DFT results

At the PBE+D3(BJ) level, AlGaCu₂O₄ (space group C2/m) (under biaxial strain of -1% in the (001) plane) shows a calculated bandgap of 1.2 eV. Experiment gives unstrained CuAl0.5Ga0.5O2 (alloy, R-3m) a band gap of 2.84 eV (optical absorption).

At the GW (G₀W₀@PBE) level, Ge₃Si₅ (space group Cm) (+3% [100] uniaxial strain) shows a calculated bandgap of 0.8 eV.

At the optB86b-vdW level, CsCl-type CdSc shows a calculated bandgap of 0.0 eV.

At the HSE06 level, Ga₂AlInO₆ (space group R3) shows a calculated bandgap of 4.4 eV.

At the LAK level, HgCdSSe (space group R3m) shows a calculated bandgap of 0.3 eV.

According to PBEsol, Al (space group Fm-3m) (-1.2% biaxial strain in the (110) plane) has a calculated bandgap of 0.0 eV. As measured, unstrained Al (Fm-3m) has a band gap of 0 eV (a metal, no gap).

At the PBE0 level, GaInAs₂ (space group Aem2) (-1% [001] uniaxial strain) shows a calculated bandgap of 1.5 eV. When Ga0.5In0.5As (alloy) is measured, the band gap is 0.8 eV (polycrystal, 100 K, direct, n = 5e16 to 2.5e18 cm-3, photoconductivity).

At the LDA level, L12 Au₃Cu (same cell size and shape as LiAu₃) shows a calculated bandgap of 0.0 eV. When unstrained Au3Cu (ordered L1_2, Pm-3m) is measured, the band gap is 0 eV (metallic, no gap).